DFT results

TaZr4Ti3Si8 [Pm] by PBE -> density 5.788 g/cm³, mean distance to the nearest neighbour 2.546 Å, lattice constant a 6.768 Å, lattice constant b 3.745 Å, lattice constant c 10.35 Å, β of the conventional cell 90.00 °
TiVO4 [I-4m2], biaxially strained by -3% in the (110) plane by MACE-MPA-0 (machine-learned potential) -> volume 11.3 Å³/atom
hcp Ni [P63/mmc], spins ferromagnetic by PBE -> density of states within about 0.4 eV of the Fermi level 1.638 states/eV per atom, spin polarisation near the Fermi level -71.09 %, largest spin moment on one atom 0.690 μB; vs expt.: Ni (fcc, Fm-3m): ordered moment 0.6 μB (for Ni, 0 K, neutron diffraction)
HfPbSi2O8 [I-4m2] by MACE-MPA-0 (machine-learned potential) (remark: without LO-TO splitting) -> highest zone-center phonon frequency 918 cm-1
Cd5S2Se2Te [I-4m2], at 1 GPa by PBEsol -> lattice constant a 4.279 Å, lattice constant c 30.00 Å, density 5.514 g/cm³, mean distance to the nearest neighbour 2.584 Å, shortest distance from S to its first shell of neighbours 2.536 Å, longest distance from S to its first shell of neighbours 2.540 Å
GeBiSbSe4 [I-4m2] by PBE -> volume 28.2 Å³/atom
ordered Ta0.25Nb0.75Sb [Fdd2] by PBE -> calculated band gap 0.00 eV
Zr3Si3N8 [R-3m] by PET-OMat-S (machine-learned potential) -> bulk modulus 210 GPa
zinc-blende CdTe [F-43m], -1.6% uniaxial strain along [001] by r2SCAN -> volume 35.1 Å³/atom; vs expt.: unstrained CdTe (F-43m): volume 34.01 Å³/atom (diffraction)
ordered GeS0.5Te0.5 [Pm], biaxially strained by +0.8% in the (100) plane by PBE -> lattice constant a 4.356 Å, lattice constant b 4.036 Å, lattice constant c 6.068 Å, density 4.779 g/cm³, mean distance to the nearest neighbour 2.562 Å, shortest distance from Te to its first shell of neighbours 2.844 Å
Mg3Sb2 [P-3m1], biaxially strained by +1% in the (11-20) plane by r2SCAN (remark: without LO-TO splitting) -> highest zone-center phonon frequency 248 cm-1
BaSnZrNbO6 [P4mm] by LDA -> formation energy -3.05 eV/atom
Ag4Cr3FeO8 [R-3m] by PBE+U -> volume 11.8 Å³/atom
CoNi2Si6 [Immm], biaxially strained by +2.25% in the (001) plane by GFN1-xTB (tight binding) -> volume 14.6 Å³/atom
CaO, biaxially strained by +2% in the (001) plane by PBE -> lowest optical phonon at the zone centre (negative if imaginary) 211.0 cm⁻¹, mean electronic relative permittivity 3.775; vs expt.: unstrained CaO (Fm-3m): electronic permittivity 3.28 (square of refractive index, labelled sodium D line)
TaWSSe3 [P3m1] by PBE+D3(BJ) -> elastic constant C33 70.19 GPa, elastic constant C44 15.62 GPa, Poisson's ratio (Hill average) 0.241
SiH [P-3m1] by r2SCAN -> mean electron effective mass 0.30 m_e
AlB3N4 [Pmm2] by PBE+D3 -> calculated band gap 2.58 eV
CdI2-type HfS2, -2% strain applied along the [1-100] axis by PBE+D3(BJ) -> lattice constant a 3.556 Å, lattice constant c 5.783 Å, density 6.287 g/cm³, mean distance to the nearest neighbour 2.524 Å, shortest distance from Hf to its first shell of neighbours 2.524 Å, longest distance from Hf to its first shell of neighbours 2.540 Å; vs expt.: unstrained HfS2 (C6, P-3m1): a = 3.622, c = 5.88 Å; unstrained HfS2 (P-3m1): density 6.03 g/cm³
ZrBeSi [P63/mmc], biaxially strained by -1.5% in the (10-10) plane by CHGNet 0.3.0 (machine-learned potential) -> energy relative to the unstrained cell 3.452 meV/atom, mean in-plane stress, positive in tension -2.562 GPa
LiPdGaCl6 [P-31c] by MS2 -> calculated band gap 0.00 eV
Co3NiSi8 [C2/m], +2% strain applied along the [100] axis by PBE -> longest distance from Si to its first shell of neighbours 2.372 Å, mean transverse strain -0.522 %
Na2Li2SeTe [P4mm] by PET-OMat-S (machine-learned potential) -> bulk modulus 26 GPa
MgCdSTe [P3m1] by PBE -> lowest optical phonon at the zone centre (negative if imaginary) 40.43 cm⁻¹